Calculated properties

| formula | symmetry | system | method | remark | calculated E<sub>g</sub> [eV] | experiment |
|---|---|---|---|---|---|---|
| LuBiTi<sub>2</sub>O<sub>6</sub> (lutetium bismuth titanium oxide) | No. 123 | under an applied pressure of 6 GPa | DFT-PBEsol | - | 0.0 | - |
| KYF4 | R-3m | - | optB86b-vdW | - | 7.1 | - |
| β-gallium monoselenide | - | - | r²SCAN+D4 | - | 1.5 | band gap 2.0 eV |
| AuCu3-type In<sub>3</sub>Sc | - | (111) in-plane biaxial strain of -1.5%, no out-of-plane cell relaxation | DFT-PBEsol | - | 0.0 | - |
| δ′-niobium(III) nitride | No. 194 | under an applied pressure of 15 GPa | vdW-DF-cx | - | 0.0 | NbN (δ, cubic, Fm-3m) at ambient pressure: band gap 0 eV (a metal, no gap) |
| LaNbO<sub>8</sub>TaY | No. 3 | - | DFT-PBEsol | - | 3.5 | - |
| ordered Al<sub>1.5</sub>Ga<sub>0.5</sub>BN<sub>3</sub> | No. 1 | - | hybrid DFT (HSE06) | - | 5.9 | - |
| Ga<sub>2</sub>AlP<sub>3</sub> (gallium aluminum phosphide) | No. 156 | (11-20) in-plane biaxial strain of +1% | GW (G0W0 from LDA) | - | 2.2 | - |
| ScInGa<sub>2</sub>O<sub>6</sub> (scandium indium gallium oxide) | No. 164 | - | hybrid DFT (HSE06) | - | 3.9 | - |
| ordered Sn<sub>0.5</sub>Ge<sub>0.5</sub>Si<sub>2</sub>N<sub>4</sub> | No. 6 | -2.4% [100] uniaxial strain | HSE06@PBE | - | 4.1 | - |
| Ge8S3Se2Te3 | C2/m | at 1.5 GPa | PBE0 | - | 0.8 | - |
| AlBaHSi | No. 156 | - | revPBE | - | 0.7 | - |
| Cd4SSe2Te | Pmm2 | - | DFT-PBEsol | - | 0.4 | - |
| AlAs<sub>2</sub>In<sub>2</sub>P | No. 8 | - | B3LYP | - | 2.0 | - |
| RhSb3 | Im-3 | - | DFT-PBE | - | 0.0 | - |
| CNa<sub>2</sub>Ni<sub>2</sub>S | No. 99 | (001) in-plane biaxial strain of +2% | DFT (LDA) | - | 0.0 | - |
| AsLi<sub>6</sub>O<sub>8</sub>P | No. 195 | - | DFT-PBEsol | - | 4.4 | - |
| BP (boron monophosphide) | No. 187 | - | PBE0@PBE | - | 1.6 | BP (F-43m): band gap 2.0 eV (298 K) |
| InAlSe3 | Cm | - | SCAN | - | 1.1 | - |
| PdNi<sub>3</sub>Ge<sub>4</sub> (palladium nickel germanide) | No. 6 | -2.4% [100] uniaxial strain | AM05 | - | 0.0 | - |
| CuAu-ordered Al<sub>0.5</sub>Ga<sub>0.5</sub>N | No. 115 | (001) in-plane biaxial strain of +2% | r²SCAN+D3(BJ) | - | 3.4 | - |
| ordered InSe<sub>0.5</sub>S<sub>0.5</sub> | - | sheet | PBE0@PBE | - | 3.3 | - |
| AsIn<sub>6</sub>N<sub>3</sub>P<sub>2</sub> | No. 156 | - | TPSS | - | 0.0 | - |
| ordered Sn<sub>0.5</sub>Ge<sub>0.5</sub>Sb<sub>2</sub>Te<sub>4</sub> | No. 10 | - | rev-vdW-DF2 | doubtful: the gap is so narrow that the bands may be crossed or inverted | 0.1 | - |
| MnCoF<sub>4</sub> (manganese cobalt fluoride) | No. 65 | - | DFT-PBE | - | 0.0 | - |
| half-Heusler FeSbTa | No. 216 | -3% [110] uniaxial strain | GW (G0W0 from PBE) | - | 0.5 | unstrained FeSbTa (F-43m): band gap 0.53 eV (room-temperature FTIR reflectance) |
| Ta2Rh | I4/mcm | - | BLYP | - | 0.0 | - |
| β-trigermanium tetranitride | No. 176 | (0001) in-plane biaxial strain of +1% | PW91 | - | 1.9 | - |
| PtNi<sub>3</sub>Ge<sub>4</sub> (platinum nickel germanide) | No. 26 | - | DFT (r2SCAN) | - | 0.0 | - |
| SiGe | P21/m | +2.4% biaxial strain in the (001) plane | GW (G0W0 from PBE) | - | 0.7 | Si0.5Ge0.5 (alloy, amorphous): optical gap 1.43 eV (film, hydrogenated a-Si,Ge:H, about 50 at.% Ge, magnetron sputtered, Tauc plot) |
| fluorite MgF2 | Fm-3m | - | PBE0@PBE | doubtful: the differences between the cells may be largely numerical noise or rounding | 9.2 | MgF2 (P42/mnm): band gap 12.4 eV (reflectance) |
| GaBNP | P3m1 | - | GW (G0W0 from PBE) | - | 1.3 | - |